Simulation summary

Compound; Space group; Case; Functional; Remark; Result; experiment
zinc-blende AlAs; F-43m; +1.5% biaxial strain in the (110) plane; hybrid DFT (HSE06); -; computed electronic band gap 2.0 eV; unstrained AlAs (cubic, F-43m): band gap = 2.16 eV (indirect)
Pb₂ZrNbO₆; R3m; -; DFT (PBEsol); -; average volume per atom 14 Å3/atom; -
RhCu₂Ga; P4/mmm; -; DFT (r2SCAN); -; "unit cell dimension a 3.598 Å; crystal density 9.836 g/cm³; average distance from each atom to its closest neighbor 2.544 Å; minimum distance from Cu to its nearest neighbors 2.544 Å; maximum distance from Cu to its first-shell neighbors 2.656 Å"; -
PdSnF6; R-3m; -; hybrid DFT (HSE06); -; electron band mass 0.59 m₀; -
TaVNi₂Al₂; P4̄m2; -; vdW-DF3-opt2; -; "G_Hill 79.08 GPa; polycrystalline Young's modulus (Hill) 203.3 GPa; c11 264.8 GPa; c12 106.2 GPa; c13 102.0 GPa; c33 269.1 GPa"; -
SrAgSi; I4̄m2; -; hybrid DFT (HSE06); -; E_form -0.3 eV/atom; -
TiMo2; Fd-3m; -; DFT (PBEsol); -; average volume per atom 16 Å3/atom; -
GaTaO₄; F4̄3m; constrained to the GaVO₄ lattice; r²SCAN+D3(BJ); -; computed electronic band gap 5.6 eV; unstrained GaTaO4 (P2/c): band gap = 4.61 eV (powder, diffuse reflectance)
CaMgSi; P6₃mc; -; DFT (r2SCAN); -; average volume per atom 23 Å3/atom; CaMgSi (Pnma): volume = 22.93 Å³/atom (296 K, diffraction)
WSTe; P-3m1; +0.8% biaxial strain in the (0001) plane; r²SCAN+D3(BJ); -; "strain-induced change in total energy 1.800 meV atom⁻¹; avg. in-plane stress (+ = tension) 1.724 GPa"; -
Sn₂CSi; R3m; -; DFT (PBEsol); without LO-TO splitting; highest-frequency Γ mode without LO–TO splitting 778 cm^-1; -
Ni₃In; P6₃/mmc; -0.8% uniaxial deformation along [11̄00]; PBEsol+DMFT; -; "max. long-lived d moment (PM state) 0.186 Bohr magnetons; largest unscreened (instantaneous) d-shell local moment 1.003 Bohr magnetons; ratio of the quasiparticle effective mass to the band mass 1.856"; -
YCu; Pm-3m; -; DFT (PBEsol); -; "D(E) averaged from about 0.4 eV below to about 0.4 eV above EF 0.709 states/eV per atom; G_Hill 38.27 GPa; polycrystalline Young's modulus (Hill) 98.64 GPa; c11 124.8 GPa; c12 54.26 GPa; c44 40.41 GPa"; C11 = 113.4 GPa (300 K, experiment quoted from Morris et al. 2004), C12 = 48.4 GPa (300 K, experiment quoted from Morris et al. 2004), C44 = 32.3 GPa (300 K, experiment quoted from Morris et al. 2004)
KZrNO₅; C2/c; -; DFT (r2SCAN); -; E_form -1.6 eV/atom; -
Lu₃O₄Br; P4/mmm; -; HISS; -; computed electronic band gap 3.1 eV; -
SnCd₂Zn₂Te₅; R3m; -; DFT-LDA; -; average volume per atom 33 Å3/atom; -